Computed values

W2Co3Ag (R-3m) / revTPSS / magnetic moment 0.91 Bohr magnetons per atom
8H-zinc monosulfide, -3% biaxial strain in the (0001) plane / Stillinger-Weber (force field) / cell volume per atom 19.3 A^3/atom; vs observed: unstrained ZnS (8-layer polytype, P63mc): volume 19.71 Å³/atom (diffraction)
In3GaAs2Bi2 (P-4m2) / PBEsol+D3 / lowest optical-branch frequency at the BZ center (negative for an imaginary mode) 22.60 cm^-1
Cd2TeSe (P4mm) / HSE06 / calculated E_g 0.00 eV
SrCr2P2 (Cccm) / PBE / lattice constant a 10.83 angstrom / unit-cell edge length b 10.88 angstrom / c-axis lattice parameter 6.186 angstrom
InAlN2 (P3m1) / PBEsol / cell volume per atom 12.9 A^3/atom
corundum-type gallium sesquioxide / LDA / ΔE_f -2.13 eV/atom; vs observed: Ga2O3 (C2/m): formation enthalpy -259.9 kcal/mol (298 K)
A-type yttrium sesquioxide / MACE-MPA-0 (machine-learned potential) / bulk modulus B_0 143 GPa; vs observed: Y2O3 (Ia-3): bulk modulus 146 GPa (powder, equation of state)
ordered Ta0.2Nb0.8N (Amm2), +0.8% biaxial strain in the (001) plane / PBEsol / cell volume per atom 10.8 A^3/atom
In3P2Sb (Imm2) / PBEsol / ΔE_f -0.15 eV/atom
rutile titanium(IV) oxide (P4_2/mnm), +1.2% biaxial strain in the (001) plane / HSE03 / calculated E_g 3.05 eV; vs observed: unstrained TiO2 (rutile, P42/mnm): band gap 3.02 eV (indirect)
zinc-blende GaN (F-43m) / PBE+D3(BJ) / cell volume per atom 11.5 A^3/atom; vs observed: GaN (P63mc): volume 11.52 Å³/atom (diffraction)